DFT results

| compound | symmetry | system | experiment | method | remark | result |
|---|---|---|---|---|---|---|
| Fe2CoMo3O12 | Cmm2 | - | - | PBE+U | - | net magnetization 0.17 μ_B/atom |
| Cr4OS3Br4 | Pmm2 | - | - | LDA | - | largest local magnetic moment (spin contribution) 2.840 Bohr magnetons |
| Zn5S2SeTe2 | C222_1 | - | - | LDA | - | average electron effective mass 0.11 m_e |
| BaSrZr2O6 | Fm-3m | at the lattice parameters of BaSrTi2O6 | - | PBEsol | - | mean nearest-neighbour distance 2.129 Å; mean bond length between the Zr site and its 6 nearest neighbours 1.966 Å |
| Ti2VS4Se2 | P3m1 | -2% biaxial strain in the (0001) plane | - | PBE+D3(BJ) | - | volume 17.8 Å³/atom |
| Ni5Ge3 | Cmmm | - | - | PBEsol | - | D(E) averaged from about 0.2 eV below to about 0.2 eV above EF 0.526 states/eV per atom |
| PbSn | P2/c | - | - | PBE | - | enthalpy of formation 0.09 eV per atom |
| ZnHgSSe | R3m | - | - | Stillinger-Weber (force field) | - | elastic modulus C44 25.63 GPa; polycrystalline Poisson's ratio ν (Hill average) 0.324; vL (polycrystal) 4.076 km s⁻¹; transverse elastic wave velocity in the polycrystal 2.082 km s⁻¹; Debye temperature ΘD from the average sound velocity 240.8 K |
| Zr2Se3Te | Cm | biaxially strained by +0.5% in the (100) plane | - | r2SCAN+D3(BJ) | - | a-axis lattice constant 14.37 Å; lattice constant b 3.853 Å; c-axis lattice parameter 6.675 Å; volumetric mass density 5.546 g/cm3; mean nearest-neighbour distance 2.722 Å; minimum distance from Zr to its nearest neighbors 2.674 Å |
| W2SSe3 | Pmn2_1 | +3.6% [100]/[010] shear strain | - | r2SCAN+D3(BJ) | - | total energy per atom referenced to zero strain 1.305 meV per atom; tangential stress 0.556 GPa |
| TaNiSi2 | Pmn21 | - | - | PBE | - | D(E) averaged from about 0.2 eV below to about 0.2 eV above EF 0.542 states/eV per atom |
| ZrTaTi2Si4 | Pmm2 | - | - | LDA | doubtful: it includes the strain energy of another functional's geometry | enthalpy of formation -0.52 eV per atom |
| V2MoO8 | - | nanosheet, -0.5% uniaxial strain along the shortest lattice vector | - | MACE-MPA-0 (machine-learned potential) | - | total energy per atom referenced to zero strain 0.128 meV per atom; uniaxial membrane stress (negative in compression) -0.264 N/m |
| Ca2O | R-3m | at the lattice parameters of Ca2N | - | PBE+D3(BJ) | without LO-TO splitting | highest optical phonon frequency at Γ 250 cm^-1 |
| KNbO3 | Pm-3m | - | KNbO3 (P4mm): volume = 12.98 Å³/atom (diffraction) | r2SCAN+D3(BJ)-ATM | - | volume 12.7 Å³/atom |
| Fe2NCl | P3m1 | at the lattice parameters of Co2NCl | - | PBE | - | net magnetization 0.89 μ_B/atom |